DFT results

HgSr (space group Pm-3m); PBE; volume 32.7 Å³/atom; vs experimental value: volume 30.93 Å³/atom (diffraction)
1T-WTe2 (space group P-3m1); rVV10; energy of formation 0.22 eV/atom; vs experimental value: WTe2 (Pmn21): formation enthalpy -38 kJ/mol (single crystal, 298.15 K, fluorine combustion calorimetry)
Al₃As₂Sb (space group I-4m2), -0.75% axial strain in the [001] direction; MACE-MPA-0 (machine-learned potential); volume 25.2 Å³/atom
CdO₆Zn₅ (space group Cm), +2.4% biaxial (100) strain at constant perpendicular cell length; LDA; mean in-plane stress, positive in tension 7.274 GPa
MoSi₄V (space group C2/m); PBEsol; energy of formation -0.56 eV/atom
CuOScSe (space group Pmm2); r2SCAN; lowest optical phonon at the zone centre (negative if imaginary) 69.17 cm⁻¹
BiMn₄O₁₄Y₃ (space group R-3m); PBE+U; net moment 0.55 μB/atom
ScInGa2N4 (space group Pm); WC; calculated band gap 1.38 eV